Calculated properties

When ordered Cd0.5Zn0.5S (space group I-42d, no. 122) is calculated with hybrid DFT (HSE06), the calculated smallest direct gap is 2.594 eV.

We ran HSE06+D3 on a sheet of scandium(III) selenide (Sc2Se3) (space group R-3m, no. 166) (1 layer) and found that its calculated smallest direct gap is 3.017 eV. Measurements on bulk Sc2Se3 (Fddd) find a band gap of 2.13 eV.

When silver orthotellurate (Ag6TeO6) (space group R-3, no. 148) is calculated with DFT-PBEsol (remark: doubtful: the gap is so narrow that the bands may be crossed or inverted), the calculated smallest direct gap is 0.718 eV.

We ran HISS on the (10-11) surface of potassium trifluorostannate(II) (KSnF3) (space group R-3, no. 148) (16.0 Å film) and found that its calculated smallest direct gap is 5.046 eV.

We ran GW (G0W0@r²SCAN) on AlGaInAs3 (space group P3m1, no. 156) and found that its calculated smallest direct gap is 1.078 eV.

When the (100) surface of Zn2MgSe3 (space group I-4m2, no. 119) (8.1 Å film) is calculated with r²SCAN+D3(BJ), the calculated smallest direct gap is 2.691 eV.

We ran r²SCAN+rVV10 on ScGa2AlO6 (space group C2/c) and found that its calculated smallest direct gap is 3.967 eV.

When the (010) surface of AlGa5N3Sb3 (space group Cm, no. 8) (16.7 Å film) is calculated with DFT (r2SCAN), the calculated smallest direct gap is 1.222 eV.

We ran HSE12 on the (100) surface of Sc2InN3 (space group Pmmn) (9.6 Å film) and found that its calculated smallest direct gap is 1.257 eV.

We ran hybrid DFT (HSE06) on the (11-20) surface of ordered In0.75Ga0.25P0.25As0.75 (space group P3m1, no. 156) (4.2 Å film) and found that its calculated smallest direct gap is 2.505 eV.

We ran HSEsol on CuPt-ordered GaP0.5As0.5 and found that its calculated smallest direct gap is 1.807 eV. In experiments on GaP0.5As0.5 (alloy, F-43m), the smallest direct gap is 2.04 eV (polycrystal, 1e+17 carriers per cm³, 300 K, electroreflectance).

We ran DFT-PBEsol on the (010) surface of InAlPAs (space group Cm) (6.1 Å film) and found that its calculated smallest direct gap is 0.524 eV.

We ran hybrid DFT (HSE06) on the (111) surface of dimagnesium carbide (Mg2C) (space group Fm-3m, no. 225) (15.7 Å film) and found that its calculated smallest direct gap is 1.454 eV.

We ran HSE06+D3(BJ) on WMo2S5Te (space group Cm) and found that its calculated smallest direct gap is 2.009 eV and its hole mass (harmonic mean over directions) is 0.789 m_e.

We ran HSEsol on HgCuSI (space group Pna21, no. 33) and found that its calculated smallest direct gap is 1.696 eV.

We ran HSE03 on NbCoTe2 (space group P3m1) and found that its calculated smallest direct gap is 1.117 eV.

When the (010) surface of Pb3TeO4I2 (space group Amm2, no. 38) (8.6 Å film) is calculated with hybrid DFT (HSE06), the calculated smallest direct gap is 1.985 eV.

When anatase (titanium dioxide) is calculated with DFT (LDA), the calculated smallest direct gap is 2.385 eV. In the lab, it shows a smallest direct gap of 3.98 eV (anatase, experiment quoted from earlier work).

We ran HSE12s on the (100) surface of K2NaNbO4 (space group I-4) (14.3 Å film) and found that its calculated smallest direct gap is 4.873 eV.

When the (010) surface of Ba4SbBr5 (space group C2/m, no. 12) (7.4 Å film) is calculated with hybrid DFT (HSE06), the calculated smallest direct gap is 1.390 eV.

When the (100) surface of ordered Cd0.2Hg0.8S0.4Se0.6 (space group Imm2, no. 44) (6.4 Å film) is calculated with hybrid DFT (HSE06), the calculated smallest direct gap is 1.635 eV.

We ran DFT (LDA) on a sheet of ordered Sn0.5Ge0.5Sb2Te4 (space group Pm, no. 6) (1 layer) (remark: doubtful: the gap is so narrow that the bands may be crossed or inverted) and found that its calculated smallest direct gap is 0.351 eV.

When the (100) surface of Hg5SeTe4 (space group I-4) (15.3 Å film) is calculated with DFT (LDA), the calculated smallest direct gap is 0.708 eV.

We ran r²SCAN+D3(BJ) on the (110) surface of CuInS2 (space group Pnma) (9.2 Å film) and found that its calculated smallest direct gap is 1.030 eV. Experimentally, bulk CuInS2 (chalcopyrite, I-42d) has a band gap of 1.53 eV (300 K).

When Cu2CdSiSe3Te (space group Cm) is calculated with hybrid DFT (HSE06), the calculated smallest direct gap is 1.411 eV.

When Nb2O3 (space group R-3) is calculated with DFT-PBEsol, the calculated smallest direct gap is 0.275 eV.

We ran hybrid DFT (HSE06) on the (100) surface of SnGe3 (space group C2) (16.7 Å film, hydrogen-capped) and found that its calculated smallest direct gap is 0.990 eV.

When a sheet of BiSb2GaTe6 (space group Cm, no. 8) (2 layers) is calculated with HSE06+D3, the calculated smallest direct gap is 0.816 eV.

We ran LAK on Cu2SiO3 (space group Cmc21) and found that its calculated smallest direct gap is 1.789 eV.

We ran hybrid DFT (HSE06) on the (100) surface of BaYNO (space group Pca21) (3.6 Å film) and found that its calculated smallest direct gap is 1.707 eV.

When ordered Cd0.8Hg0.2Se0.2Te0.8 (space group Cm, no. 8) is calculated with hybrid DFT (HSE06), the calculated smallest direct gap is 0.997 eV.

We ran hybrid DFT (HSE06) on a sheet of CrCu2S4 (space group P-42m, no. 111) (1 layer) (remark: doubtful: the run may have ended in a false, metastable or unconverged electronic or spin state) and found that its calculated smallest direct gap is 1.661 eV.